Calculated properties

Cu$_3$TeS$_3$Cl [R3m], (0001)-plane biaxial strain: +1.6% / DFT-r2SCAN (remark: without LO-TO splitting) / top optical phonon: 340 cm-1; vs experiment: unstrained Cu3TeS3Cl (R3m): highest zone-centre phonon = 359 cm⁻¹ (powder, Raman)
BiAsSe$_2$Te [R3m] / r²SCAN+D3(BJ) / hole mass (harmonic mean over directions): 0.154 m_e
VTaGe$_2$Si$_2$ [C2] / SevenNet-0 (machine-learned potential) (remark: without LO-TO splitting) / top optical phonon: 322 cm-1
Ga$_3$Al$_4$As$_7$ [R3m], R3m site ordering, fraction of unlike pairs = 29% / PBE+D3(BJ) (remark: doubtful: it includes the strain energy of another functional's geometry) / energy of formation: -0.35 eV/atom
BeSO$_4$ [I$\bar{4}$] / MACE-MPA-0 (machine-learned potential) / volume: 12.4 Å³/atom; vs experiment: volume = 11.59 Å³/atom (diffraction)
ordered Zr$_{0.25}$Ti$_{0.75}$O$_2$ [C222], applied [100]–[010] shear of +3.6% / DFT-PBE (remark: doubtful: the cells may differ in a second way, such as a distortion that only some of them made, so their differences needn't come from the stated change) / calculated band gap: 2.31 eV
Ta$_5$NbN$_6$ [P$\bar{6}$], uniaxial strain ε = +2.4% along [11$\bar{2}$0] / LAK / volume: 11.9 Å³/atom
FeNiB2 [Amm2] / DFT-PBE / lattice constant a: 2.995 Å / lattice constant b: 2.913 Å / lattice constant c: 7.349 Å / density: 7.052 g/cm³ / mean distance to the nearest neighbour: 1.963 Å